(2 1 1) ErCu2In surface (Fm-3m) | GGA-PBEsol | work function Φ: 3.80 eV
(1 1 0) TlAgHgSe3 surface (Cm) | r²SCAN+rVV10 | surface energy σ: 0.41 J m-2
Hf5Si3N (P63/mcm) | Eliashberg theory (on r²SCAN's linear response, with PBEsol's spin-orbit correction) | r2SCAN electronic specific heat coefficient γ, including any spin-orbit correction: 8.80 mJ/(mol K²) | superconducting transition temperature from anisotropic Eliashberg theory in r2SCAN, including any correction for spin-orbit coupling: 0.1 K | electron-phonon interaction constant λ: 0.36 | isotropic Eliashberg T_c (r2SCAN, SOC-corrected where applicable): 0.0 K | electron–phonon coupling constant times mean square phonon energy (r2SCAN, including any spin–orbit correction): 177 meV² | electron-phonon-coupling-weighted log-average phonon energy: 15.1 meV
LaBiO3 (R3c) | r²SCAN+rVV10 | E_form: -2.51 eV/atom
Ta4Tc (I4/m) | r²SCAN | G: 85 GPa | Young's modulus E: 226 GPa
CdS2O3·2H2O (P2_1/c) | r²SCAN+D4 | magnetic moment per atom: 0.00 μB per atom
ZnInGaSe4 (I-4) | r²SCAN+rVV10 | volume: 25.1 Å³ per atom
chalcopyrite CuGaTe2, temperature: 300 | GGA-PBEsol | κ_L in the highest-conductivity direction (BTE, PBEsol, 300 K): 12.95 W/mK | orientation-averaged κ_ph at 300 K with all elements monoisotopic, from PBEsol Boltzmann transport: 13.22 W/mK | 4ph share of the total scattering rate of heat-carrying phonons in a PBEsol phonon BTE calculation at 300 K: 17.0 % | PBEsol BTE phonon MFP at 50% thermal conductivity accumulation at 300 K: 188.3 nm | a-axis lattice thermal conductivity at 300 K (BTE, PBEsol): 12.95 W/mK | BTE-calculated LTC parallel to the b axis at 300 K using the PBEsol functional: 12.95 W/mK; vs experiment: thermal conductivity 6.7 W/(m K) (300 K, less the electrons' part, lattice part)